We ran HSE on a neutral Cd vacancy in CdZn2S2Te (P3m1) (24-atom cell) and found that its calculated widest gap near the Fermi level is 1.693 eV and its calculated gap between filled and empty levels is 0.000 eV.
When a Na-for-Li substitution in LiNb3O8 (Cm, monoclinic) (1-in-4 replacement) is calculated with HSE, the calculated widest gap near the Fermi level is 3.829 eV and the calculated gap between filled and empty levels is 3.829 eV. When undoped LiNb3O8 (P21/c) is measured, the band gap is 3.89 eV (powder, optical absorption edge).
When SrLa2O4 (Cmcm, orthorhombic) is calculated with HSE, the calculated widest gap near the Fermi level is 4.069 eV and the calculated gap between filled and empty levels is 4.069 eV.
We ran HSE on a Sn-for-Bi substitution in Sr4PBiO (I4mm, tetragonal) (1-in-5 replacement) and found that its calculated widest gap near the Fermi level is 1.361 eV and its calculated gap between filled and empty levels is 0.000 eV.
We ran r²SCAN on HgZn2Te3 (C2, monoclinic) and found that its calculated widest gap near the Fermi level is 0.792 eV and its calculated gap between filled and empty levels is 0.792 eV.
When Mg2CdZn5O8 (P3m1) is calculated with HSE, the calculated widest gap near the Fermi level is 1.710 eV and the calculated gap between filled and empty levels is 1.710 eV.
We ran HSE on Cu substituting for Cd in Rb2MgCdF6 (Fm-3m) (1 in 4) and found that its calculated widest gap near the Fermi level is 4.569 eV, its calculated gap between filled and empty levels is 4.569 eV, its net spin moment of the cell is 1 μB and its largest spin moment on one atom is 0.857 μB.
When Ga6AlAs5Sb2 (P1) is calculated with HSE, the calculated widest gap near the Fermi level is 0.338 eV and the calculated gap between filled and empty levels is 0.338 eV.
When ZnHgSSe (Cm) (under -3% of biaxial strain in the (10-10) plane (on the ordered crystal's own axes)) is calculated with LAK, the calculated widest gap near the Fermi level is 0.788 eV and the calculated gap between filled and empty levels is 0.788 eV.
We ran HSE on SrHOI (P63mc) and found that its calculated widest gap near the Fermi level is 4.569 eV and its calculated gap between filled and empty levels is 4.569 eV.
When ordered MoS1.5Se0.5 (P-6m2, hexagonal) is calculated with rVV10, the calculated widest gap near the Fermi level is 0.730 eV and the calculated gap between filled and empty levels is 0.730 eV. Experimentally, MoS1.5Se0.5 (alloy, P63/mmc) has an optical gap of 1.79 eV (1 layer, photoluminescence).
We ran LDA on Ag2Cd4Tl2S7Cl (Cm) (close pair) and found that its calculated widest gap near the Fermi level is 0.380 eV and its calculated gap between filled and empty levels is 0.139 eV.
We ran rVV10 on Nb substituting for Ti in TiAl2Cl8 (C2/c) (1 in 4) (remark: doubtful) and found that its calculated widest gap near the Fermi level is 0.525 eV.
When the neutral Mg vacancy (site 2 of 2) in MgBeSe2 (Cm, monoclinic) (supercell size: 48 atoms) is calculated with GGA-PBEsol, the calculated widest gap near the Fermi level is 2.441 eV and the calculated gap between filled and empty levels is 0.000 eV.
When a Se-for-P substitution in BaMg2P2 (I4/mmm, tetragonal) (1-in-18 replacement) is calculated with HSE, the calculated widest gap near the Fermi level is 1.289 eV and the calculated gap between filled and empty levels is 0.000 eV.
We ran r²SCAN on Au substituting for Ti in geikielite (MgTiO3) (R-3) (1 in 14) and found that its calculated widest gap near the Fermi level is 1.925 eV and its calculated gap between filled and empty levels is 0.000 eV. Experiment gives undoped MgTiO3 (R-3) a band gap of 3.7 eV (298 K).
When a neutral Ga-on-P antisite defect in GaAl3PAs3 (Amm2, orthorhombic) (supercell size: 64 atoms) is calculated with HISS (remark: doubtful), the calculated widest gap near the Fermi level is 0.745 eV.
We ran HLE17 on a Be-for-Bi substitution in Bi2Ge3O9 (P6_3/m, hexagonal) (1-in-4 replacement) and found that its calculated widest gap near the Fermi level is 4.204 eV and its calculated gap between filled and empty levels is 0.000 eV.
When KICl2 (R-3m, rhombohedral) is calculated with HSE, the calculated widest gap near the Fermi level is 3.262 eV and the calculated gap between filled and empty levels is 3.262 eV.
We ran r2SCAN+rVV10 on Li4CuBr5 (R3m, rhombohedral) and found that its calculated widest gap near the Fermi level is 2.043 eV and its calculated gap between filled and empty levels is 2.043 eV.
We ran PBE0 on the neutral La vacancy (site 1 of 2) in La2Y3LuO9 (P3m1, trigonal) (supercell size: 45 atoms) and found that its calculated widest gap near the Fermi level is 4.707 eV, its calculated gap between filled and empty levels is 0.884 eV, its net spin moment of the cell is 3 μB and its largest spin moment on one atom is 0.621 μB.
When a Cu-for-Zn substitution in Hg3ZnS2Se2 (Cmm2, orthorhombic) (1-in-4 replacement) is calculated with HSE, the calculated widest gap near the Fermi level is 0.492 eV and the calculated gap between filled and empty levels is 0.000 eV.
When a neutral Al self-interstitial in LaAlTa2O8 (Cm, monoclinic) (supercell size: 24 atoms) is calculated with HISS, the calculated widest gap near the Fermi level is 2.897 eV, the calculated gap between filled and empty levels is 1.236 eV, the net spin moment of the cell is 1 μB and the largest spin moment on one atom is 0.344 μB.
When a Ta-for-Zr substitution (site 2 of 2) in CaZrGeO5 (P-1, triclinic) (1-in-4 replacement) is calculated with HSE, the calculated widest gap near the Fermi level is 5.208 eV and the calculated gap between filled and empty levels is 0.000 eV.
We ran LDA on K2LiScCl6 (I4/m, tetragonal) and found that its calculated widest gap near the Fermi level is 3.745 eV and its calculated gap between filled and empty levels is 3.745 eV.
We ran HSE on an As-for-Se substitution in AuGaSe2 (P4_2/m, tetragonal) (1-in-16 replacement) and found that its calculated widest gap near the Fermi level is 1.576 eV, its calculated gap between filled and empty levels is 1.440 eV, its net spin moment of the cell is 1 μB and its largest spin moment on one atom is 0.353 μB.
When wurtzstannite Cu2ZnSiSe4 is calculated with HSE, the calculated widest gap near the Fermi level is 1.687 eV and the calculated gap between filled and empty levels is 1.687 eV. When Cu2ZnSiSe4 (Pmn21) is measured, the band gap is 2.35 eV (roughly, a direct gap, at room temperature, by electrolyte electroreflectance, on a single crystal).
We ran HSE on an As-for-Si substitution (site 3 of 4) in Ge5Si2 (Cm, monoclinic) (1-in-12 replacement) and found that its calculated widest gap near the Fermi level is 0.652 eV and its calculated gap between filled and empty levels is 0.000 eV.
When As substituting for Te in CsRbTeSe (P3m1) (1 in 9) is calculated with HSE (remark: doubtful: the k-points may have missed a band edge, or a crossing of bands), the calculated widest gap near the Fermi level is 1.075 eV and the calculated gap between filled and empty levels is 1.075 eV.
When Al3As2Sb (Pm) is calculated with revTPSS, the calculated widest gap near the Fermi level is 0.952 eV and the calculated gap between filled and empty levels is 0.952 eV.
When ilmenite-type ZnSiO3 (R-3, rhombohedral) is calculated with r2SCAN+rVV10, the calculated widest gap near the Fermi level is 4.660 eV and the calculated gap between filled and empty levels is 4.660 eV.
When Pb substituting for Sn in Ca2SnTe3 (C2/m) (1 in 5) is calculated with HSE, the calculated widest gap near the Fermi level is 1.690 eV and the calculated gap between filled and empty levels is 1.690 eV.